Simulation summary

crystal; space group; measured; functional; volume [Å³ per atom]
A15 V3Ir; -; volume = 13.70 Å³/atom (diffraction); PBE+D3; 13.2
half-Heusler LaPdBi; -; -; revPBE; 28.6
c-boron phosphide; -; volume = 11.77 Å³/atom (diffraction); vdW-DF-cx; 11.7
Cs2CdGe3S8; P212121, no. 19; volume = 28.32 Å³/atom (293 K, diffraction); HSEsol; 29.1
zinc-blende indium phosphide; -; volume = 25.41 Å³/atom (diffraction); revPBE+D3; 25.3
HgF; I4/mmm; volume = 18.25 Å³/atom (diffraction); r2SCAN meta-GGA; 18.5
ferroelectric LiTaO3; R3c; volume = 10.56 Å³/atom (diffraction); AM05; 10.6
lithium nitrate; R-3c, no. 167; -; DFT (PBEsol); 9.5
YbAl2; Fd-3m; -; HSEsol; 20.6
K2EuSiSe5; P21/c, no. 14; volume = 28.44 Å³/atom (171 K, diffraction); r2SCAN+rVV10; 27.8
Li2Pd3B; P4332, no. 212; volume = 12.83 Å³/atom (diffraction); r2SCAN0; 12.8
orthorhombic perovskite neodymium scandate; -; volume = 12.91 Å³/atom (diffraction); SCAN; 12.9
ilmenite nickel titanate; R-3, no. 148; volume = 10.08 Å³/atom (diffraction); DFT (PBE); 10.2
Bi12GeO20; I23; volume = 15.82 Å³/atom (diffraction); r2SCAN meta-GGA; 16.0
RbBi2; Fd-3m, no. 227; -; revPBE; 39.6
dichromium nitride; P-31m, no. 162; volume = 9.97 Å³/atom (diffraction); DFT (PBE); 9.8
P2Se5; P21/c; volume = 26.97 Å³/atom (295 K, diffraction); DFT (PBE); 32.6
post-perovskite calcium iridate; -; volume = 11.31 Å³/atom (293 K, diffraction); RPBE; 11.9
phosphoric acid; P21/c, no. 14; volume = 10.04 Å³/atom (295 K, diffraction); PET-MAD (a learned potential that was trained on r2SCAN), at its own relaxed structure and not DFT's; 10.0
chalcopyrite copper aluminum ditelluride; -; -; vdW-DF2; 30.6
chalcopyrite cadmium silicon arsenide; -; -; optB86b-vdW; 24.1
skutterudite cobalt triphosphide; -; volume = 14.33 Å³/atom (diffraction); AM05; 13.9
LiBa4Ga5Se12; P-421c; volume = 27.35 Å³/atom (93 K, diffraction); DFT (PBE); 28.7
cadmium thiogallate (CdGa2S4); -; volume = 22.37 Å³/atom (diffraction); MS2; 22.8